DFT results

[r²SCAN] NiAl [P2₁3], on the lattice of PtAl: calculated band gap E_g = 0.0 eV; vs lab value: unstrained NiAl (CsCl structure, Pm-3m): band gap 0 eV (metallic, no gap)
[PBE] Zr₄N₄SO [Cm]: calculated lowest direct band-gap energy E_dir = 2.012 eV
[PBEsol] zinc-blende AlN, +2% biaxial strain in the (111) plane, other dimensions held: lowest q = 0 optical phonon frequency ν_opt (minus sign if imaginary) = 609.0 cm^-1
[PET-OMat-S (machine-learned potential)] Ru₄Pt [P3̄m1]: mean atomic volume = 14 Å³ per atom
[HSE06] ScOBiS₂ [P4/nmm] (remark: doubtful: the k-points may have missed a band edge, or a crossing of bands): calculated lowest direct band-gap energy E_dir = 1.182 eV
[MACE-MPA-0 (machine-learned potential)] CaCu₂P₂ [I4/mmm]: E_f = -0.6 eV atom⁻¹
[WC] ordered WSe₁.₅S₀.₅, sheet: electron affinity = 3.7 eV
[LDA] InGaAl2O6 [Cm], +1.5% biaxial strain in the (010) plane: electron effective mass = 0.30 m_0
[Tersoff (force field)] ordered Si₀.₅Ge₀.₅ [Cm], +3% uniaxial strain along [100], other dimensions held: elastic strain energy = 8.996 meV atom⁻¹, σ (uniaxial, tension positive) = 4.038 GPa
[HSE06] LiCuCl₂ [R3̄m], at 9 GPa: calculated band gap E_g = 4.6 eV
[r2SCAN+D4] AcCl3 [P63/m], on the lattice of AcBr3: static dielectric constant = 10
[PET-MAD-S 1.6 (machine-learned potential)] B20 CoSi [P2₁3], -1.5% uniaxial strain along [110]: mean atomic volume = 10 Å³ per atom
[rVV10] WVS2Te2 [P3m1]: mean atomic volume = 22 Å³ per atom
[PBEsol] SnSiO4 [P63]: mean atomic volume = 19 Å³ per atom
[PBE] WMoS₂Se₂, sheet: E_f = -0.8 eV atom⁻¹
[PBE] tetragonal CaTiO₃, -1.2% biaxial strain in the (001) plane: elastic strain energy = 3.354 meV atom⁻¹, mean biaxial stress (tension positive) = -3.753 GPa
[PBEsol] HfZrGe₂O₈ [P2]: E_f = -2.6 eV atom⁻¹
[PBE] In₄N₃As [Amm2], +1% biaxial strain in the (010) plane: mean atomic volume = 19 Å³ per atom
[MACE-MPA-0 (machine-learned potential)] MnNi₂P [Fm3̄m]: lowest q = 0 optical phonon frequency ν_opt (minus sign if imaginary) = -88.66 cm^-1
[LDA] MoO₃ [Cmcm] (remark: doubtful: it includes the strain energy of another functional's geometry): energy relative to the P21/m phase = 20.12 meV atom⁻¹
[LDA] BiCoO₃ [R3c], +2% biaxial strain in the (0001) plane, other dimensions held (remark: doubtful: the average over energy may be far from the value at the Fermi level itself, and can even change the other way): average DOS within approximately ±0.2 eV of the Fermi level = 0.368 states/eV per atom
[HSE06] Ag2ZnSiSe4 [P1] (remark: doubtful: it includes the strain energy of another functional's geometry): total energy with respect to the I4̄-ordered phase = 40.80 meV atom⁻¹
[PBE] Co₇GeSi [P3m1]: mean atomic volume = 11 Å³ per atom
[MACE-MPA-0 (machine-learned potential)] PbTiSe3 [Amm2] (remark: without LO-TO splitting): top zone-centre optical mode = 236 cm^-1
[PBEsol] SiCO4 [P2], -1.2% biaxial strain in the (010) plane: elastic strain energy = 2.437 meV atom⁻¹, mean biaxial stress (tension positive) = -3.404 GPa
[r²SCAN] ScIn₃C₃ [P6̄m2]: mean atomic volume = 18 Å³ per atom
[r²SCAN] Li₁₃Sn₅ [P3̄m1], +0.8% uniaxial strain along [1-100]: mean transverse normal strain = -0.109 %
[PBE] NbW [Pm3̄m]: average DOS within approximately ±0.2 eV of the Fermi level = 0.628 states/eV per atom, energy relative to the P21/m phase = 8.21 meV atom⁻¹
[PBEsol] Li₂MnSiO₄ [Fmm2], +0.5% biaxial strain in the (100) plane: mean atomic volume = 10 Å³ per atom; vs lab value: unstrained Li2MnSiO4 (Pmn21): volume 10.52 Å³/atom (295 K, diffraction)
[r²SCAN] KMgSb [P4/nmm]: density ρ = 3.207 g/cc, average nearest-neighbour interatomic distance = 3.157 Å, unit-cell parameter a = 4.821 Å, unit cell dimension c = 8.251 Å, average nearest-neighbor distance at the 4-coordinate Sb site = 2.919 Å; vs lab value: a = 4.812, c = 8.202 Å
[WC] Al₃AsSb₂ [Imm2]: orientationally averaged effective hole mass (harmonic average) = 0.167 m_0
[PET-OMat-S (machine-learned potential)] ScPb₂TaO₆ [C2/m]: mean atomic volume = 14 Å³ per atom